Simulation summary

VInC$_{2}$ in R3m, +4.5% biaxial strain in the (11-20) plane by B3LYP -> calculated E$_{g}$ 1.4 eV
ScYSi$_{2}$O$_{7}$ in C2, +1.5% biaxial strain in the (001) plane, other dimensions held by PET-OMat-S (machine-learned potential) -> strain energy per atom 5.561 meV/atom, ⟨σ$_{∥}$⟩ (tension positive) 4.636 GPa
Hg$_{3}$Pb$_{3}$STe$_{5}$ in Pmmm by r2SCAN meta-GGA -> E$_{form}$ -0.2 eV/atom
ZrSiC$_{2}$ in P3m1, +3% uniaxial strain along [1-100] by GGA-PBE -> cell volume per atom 14 Å³ per atom
ZrAl$_{2}$SrO$_{6}$ in I$\bar{4}$2m, at 5 GPa by HSE06@PBE -> calculated lowest direct bandgap 4.722 eV
L10 ZnPt, +2% biaxial strain in the (001) plane by DFT-LDA -> density of states within about 0.2 eV of the Fermi energy 0.191 states/eV per atom, mean carrier speed at the Fermi energy 11.29 10⁵ m/s
AlInO$_{3}$ in R32, R32 order with 12% unlike pairs by HSEsol (remark: doubtful: it includes the strain energy of another functional's geometry) -> total energy with respect to the R32 configuration with 75% unlike-atom pairs 7.890 meV/atom
NbReGe2Si2 in Cm, +1% biaxial strain in the (001) plane by GGA-PBE -> density of states within about 0.2 eV of the Fermi energy 0.250 states/eV per atom
hexagonal BN, +2% uniaxial strain along [11-20] by HSE06@PBE -> calculated lowest direct bandgap 4.787 eV [expt.: BN (hexagonal (h-BN), P63/mmc): smallest direct gap 6.45 eV (film, doped, 300 K, photocurrent excitation spectroscopy)]
ordered In$_{0.25}$Al$_{0.75}$P$_{0.25}$As$_{0.75}$ in Pm, -2.4% uniaxial strain along [001] by DFT-LDA -> m$_{h}$* (harmonic average over directions) 0.245 m_0
D03 GaFe$_{3}$ in Fm$\bar{3}$m by GGA-PBE -> magnetization M 1.5 Bohr magnetons per atom
wurtzite CdS in P6$_{3}$mc by DFT-LDA -> calculated lowest direct bandgap 1.029 eV [expt.: band gap 2.4 eV (greenockite)]
CdI2-type MgI2 in P-3m1, -2% biaxial strain in the (0001) plane by CHGNet 0.3.0+D3(BJ) (machine-learned potential) -> cell volume per atom 33 Å³ per atom [expt.: unstrained MgI2 (P-3m1): volume 34.18 Å³/atom (150 K, diffraction)]
Zr$_{2}$HfBa$_{3}$O$_{9}$ in Cmmm, +3% biaxial strain in the (001) plane, other dimensions held by GGA-PBEsol -> mean nearest-neighbour distance 2.291 Å, shortest O–X distance (X in the first shell) 2.089 Å, maximum first-shell bond length around oxygen 2.166 Å
BiInAu$_{4}$ in R3, on the lattice of Au4InSn by DFT-LDA -> calculated E$_{g}$ 0.0 eV
orthorhombic CoMnSi, +4.5% shear strain between [010] and [100] by GGA-PBE -> magnetization M 1.2 Bohr magnetons per atom